Ti-Ni-Cu compound TiNi4Cu (F-43m), neutral vacant Cu site (Va_Cu), 24-site supercell, all Δμ = 0 relative to the elemental phases / hybrid DFT (HSE06) (remark: doubtful: it includes the strain energy of another functional's geometry) / formation energy: 2.03 eV
Ti-Ni-Au compound Ti3Ni2Au3 (P-62m), Pt substituting for Au (Pt_Au), 1 in every 9 substituted / DFT (r2SCAN) / lattice parameter a: 6.757 Å / lattice parameter c: 3.054 Å / ⟨dNN⟩ (dopant site, 12-fold coordination): 2.808 Å / per-atom volume change ΔV/V0: -0.646 %
ZrCuGeAs (P4/nmm), (1 0 0) slab, slab thickness = 5.5 Å / r2SCAN+SOC / calculated electronic band gap: 0.00 eV
La6Rh2CoPt (R3) / hybrid DFT (HSE06) / D(E) averaged from about 0.4 eV below to about 0.4 eV above EF: 0.579 states/eV per atom
Au-Cu-Bi compound Au8Cu4Bi (C2/m), Ni substituting for Au (Ni_Au) (14-fold site), 1 in every 16 substituted / DFT (LDA) / D(E) averaged from about 0.4 eV below to about 0.4 eV above EF: 0.389 states/eV per atom
Ni6Zn2N (Fm-3m), (111) surface, 12.5 Å film / DFT (PBEsol) / surface energy γ: 1.96 J/m²
Co2NiPtB4 (Cm) / HSEsol+SOC / volume: 8.2 Å3/atom
Cs7RbAs2I2 (Pm) / hybrid DFT (HSE06) (remark: doubtful: it includes the strain energy of another functional's geometry) / Cs4AsI–Rb4AsI mixing energy (R-3m endmembers as reference): -2.450 meV atom⁻¹
α-silver gallium oxide, Pd substituting for Ga (Pd_Ga), 1 in every 7 substituted / hybrid DFT (HSE06) (remark: doubtful) / calculated largest gap near EF: 1.173 eV [observed: undoped AgGaO2 (3-layer polytype, R-3m): band gap = 2.5 eV (powder, diffuse reflectance)]
V6Al2C (vanadium aluminum carbide) (Immm), neutral vacant vanadium site (Va_V) (14-fold site), 36-site supercell, all Δμ = 0 relative to the elemental phases / SG4 (remark: doubtful: it includes the strain energy of another functional's geometry) / formation energy: 3.49 eV
V-Cr-W compound V3Cr3W2 (R-3m) / AM05 (remark: doubtful: it includes the strain energy of another functional's geometry) / E_form: -0.03 eV per atom
germanium(IV) sulfide (P42/nmc) / r2SCAN+D3(BJ) (remark: doubtful) / hole effective mass mh* harmonically averaged over directions: 1.007 m_0 / Poisson's ratio νH in the Hill approximation: 0.303
CuHg2InSe4 (Cm), (010) surface, 4.2 Å film / DFT (r2SCAN) / ionization energy: 5.33 eV
ordered HgS0.5Te0.5 (I-42d), Se substituting for S (Se_S), 1 in every 8 substituted / hybrid DFT (HSE06) / calculated ε(lowest unoccupied) − ε(highest occupied): 0.000 eV
Zr-Nb-Au compound Zr3Nb3Au2 (R32) / OFR2 / D(E) averaged from about 0.4 eV below to about 0.4 eV above EF: 0.755 states/eV per atom / Nb3Au–Zr3Au mixing energy (Pm-3n endmembers as reference): -20.42 meV atom⁻¹
zinc aluminum telluride (P-42m), Ni substituting for Al (Ni_Al), 1 in every 8 substituted / hybrid DFT (HSE06) (remark: doubtful) / calculated largest gap near EF: 0.558 eV / calculated ε(lowest unoccupied) − ε(highest occupied): 0.556 eV
Ti2In2N (titanium indium nitride) (R-3m), neutral O interstitial (O_i), periodic cell with 35 atoms / DFT (PBEsol) / D(E) averaged from about 0.4 eV below to about 0.4 eV above EF: 0.495 states/eV per atom
Mg-La-Cu-Zn compound MgLaCuZn (F-43m), (1 1 0) slab, slab thickness = 4.9 Å / vdW-DF / D(E) averaged from about 0.2 eV below to about 0.2 eV above EF: 0.802 states/eV per atom
Sr2ScSbO6 (I4/m), neutral Sr vacancy, 30-atom cell / hybrid DFT (HSE06) (remark: doubtful: a hybrid seldom loses a moment, so this one has probably kept a false state from its start) / calculated largest gap near EF: 5.558 eV / calculated ε(lowest unoccupied) − ε(highest occupied): 0.000 eV / net μ_spin per cell: 0.000 μ_B / largest single-site spin moment (m_max): 0.001 μ_B
Hf-Cu-Ga compound Hf2CuGa (Fm-3m) / hybrid DFT (HSE06) / D(E) averaged from about 0.4 eV below to about 0.4 eV above EF: 0.318 states/eV per atom / G_Hill: 48.42 GPa / VRH Young's modulus: 129.3 GPa / elastic stiffness coefficient c11: 161.4 GPa / elastic stiffness coefficient c12: 115.6 GPa / elastic stiffness coefficient c44: 79.48 GPa
MgZr2Pt (P4mm), neutral Zr vacancy (13-fold site), 32-atom cell, from the pure elements / AM05 (remark: doubtful: it includes the strain energy of another functional's geometry) / formation energy: 3.69 eV
Au-Cu-In-Sn compound Au2Cu3InSn6 (R-3), (11-20) slab, slab thickness = 7.5 Å / PET-OMat-S (machine-learned potential) / surface energy γ: 0.50 J/m²
Ti-Mo compound Ti2Mo5 (R-3m), (0001) slab, slab thickness = 12.7 Å / DFT (PBEsol) / D(E) averaged from about 0.2 eV below to about 0.2 eV above EF: 0.928 states/eV per atom
Ti-Cr compound Ti2Cr (I4/mmm), (1 0 1) slab, slab thickness = 5.8 Å / hybrid DFT (HSE06) / D(E) averaged from about 0.2 eV below to about 0.2 eV above EF: 0.668 states/eV per atom